Calculated properties

orthorhombic NaMn2FeO6 (Pmc21)
functional: DFT-r2SCAN
average volume per atom: 9.3 Å^3/atom

hexagonal NpZn2 (P6/mmm)
functional: DFT-r2SCAN
average volume per atom: 18.4 Å^3/atom

hexagonal NbCrGe (P-62m), spin-unpolarized
functional: DFT-r2SCAN
average volume per atom: 14.6 Å^3/atom

cubic CsFeSiO4 (F-43m)
functional: DFT-PBE
average volume per atom: 19.1 Å^3/atom

FeBrCl2 (Pnnm)
functional: r2SCAN+rVV10
average volume per atom: 22.6 Å^3/atom

trigonal LiScP2Se6 (P-31c)
functional: HSEsol
average volume per atom: 24.1 Å^3/atom

Na2HgSiS4 (I-4)
functional: DFT-r2SCAN
average volume per atom: 24.4 Å^3/atom

hexagonal KCrO2 (potassium chromite) (P63/mmc)
functional: DFT-r2SCAN
average volume per atom: 11.9 Å^3/atom
expt.: KCrO2 (R-3m): volume = 11.97 Å³/atom (diffraction)

rhombohedral Ge2AsTe2 (R-3m)
functional: r2SCAN+rVV10
average volume per atom: 26.3 Å^3/atom

tetragonal Mg2Zr5Pt (I4/mcm)
functional: DFT-r2SCAN
average volume per atom: 22.1 Å^3/atom

orthorhombic NbWMo (Fmm2)
functional: DFT-r2SCAN
average volume per atom: 16.4 Å^3/atom

orthorhombic MnFe2B3 (Pnma)
functional: DFT-r2SCAN
average volume per atom: 8.3 Å^3/atom

orthorhombic YScSe3 (Pnma)
functional: r2SCAN+rVV10
average volume per atom: 24.0 Å^3/atom

Sr2InCl3F2 (I4/mmm)
functional: DFT-r2SCAN
average volume per atom: 24.7 Å^3/atom

SrLaFeO4 (P4/mmm)
functional: r2SCAN+U
average volume per atom: 13.9 Å^3/atom

rhombohedral Rb3Sb7 (R-3)
functional: r2SCAN+rVV10
average volume per atom: 41.3 Å^3/atom

rhombohedral YU2S2 (R-3m)
functional: DFT-r2SCAN
average volume per atom: 19.9 Å^3/atom

orthorhombic RuPO4 (Cmcm)
functional: DFT-r2SCAN
average volume per atom: 10.9 Å^3/atom

fluorite zirconium(IV) oxide
functional: DFT-PBE
average volume per atom: 11.2 Å^3/atom
expt.: volume = 11.34 Å³/atom (diffraction)

hexagonal HfCo3B2 (P6/mmm)
functional: DFT-r2SCAN
average volume per atom: 10.0 Å^3/atom
expt.: volume = 10.27 Å³/atom (diffraction)

filled beta-cristobalite-type CsTaN2
functional: r2SCAN+rVV10
average volume per atom: 21.7 Å^3/atom

rhombohedral Li3Co4O8 (R-3m)
functional: r2SCAN+U
average volume per atom: 8.6 Å^3/atom

Ba4Fe2Te5I4 (I4/m)
functional: r2SCAN+rVV10
average volume per atom: 37.3 Å^3/atom

triclinic Cs3Mn3V4O16 (P-1)
functional: r2SCAN+U
average volume per atom: 16.8 Å^3/atom
expt.: volume = 16.60 Å³/atom (diffraction)